First-principles data

When trigonal BaGaGeH [P3m1, no. 156] is calculated with r2SCAN meta-GGA, the formation energy from the elements is -0.59 eV/atom. When half-Heusler MgNiSb [F-43m, no. 216] is calculated with DFT-LDA, the near-Fermi-level density of states (DOS, window half-width ≈ 0.2 eV) is 0.454 states/eV per atom and the average Fermi velocity is 7.050 10⁵ m/s. When ZnSe (P63mc) at ambient pressure is measured, the volume is 22.39 Å³/atom (diffraction). When wurtzite ZnSe [P6_3mc, no. 186] (at a pressure of 0.5 GPa) is calculated with Stillinger-Weber (force field), the atomic volume is 22.6 Å³/atom. In experiments on MgCu2 (Fd-3m), the Debye temperature is 332 K (C15). We ran PET-OMAD-S (machine-learned potential) on cubic MgCu2 [Fd-3m, no. 227] and found that its isotropic aggregate V_P is 5.046 km s⁻¹, its polycrystalline transverse sound velocity is 2.707 km s⁻¹ and its Θ_D (elastic) is 374.4 K.